Computed values

TaP (space group Fdd2) was studied in PET-OMat-S (machine-learned potential), where its cell volume per atom equals 16 A^3/atom.
Within rigid-ion Morse (force field), CaSnO3 (space group R-3) is found to have a cell volume per atom of 13 A^3/atom. In experiments on it, the volume is 13.29 Å³/atom (diffraction).
Within r²SCAN, MoAl5 (space group P6322) is found to have a cell volume per atom of 15 A^3/atom. Experimentally, it has a volume of 15.43 Å³/atom (diffraction).
KLiBi2O6 (space group R32) was studied in MACE-MPA-0 (machine-learned potential), where its cell volume per atom equals 14 A^3/atom.
Within SevenNet-0 (machine-learned potential), B2 RuAl (space group Pm-3m) is found to have a cell volume per atom of 14 A^3/atom. As measured, it has a volume of 13.39 Å³/atom (diffraction).
Within MACE-MPA-0 (machine-learned potential), BaAg2O2 (space group I41/amd) is found to have a cell volume per atom of 20 A^3/atom.
Within PBE+D3(BJ), Sc2BiSbSe4Te2 (space group Cm) is found to have a cell volume per atom of 27 A^3/atom.
Al2HfO5 (space group Cmcm) was studied in r²SCAN, where its cell volume per atom equals 11 A^3/atom.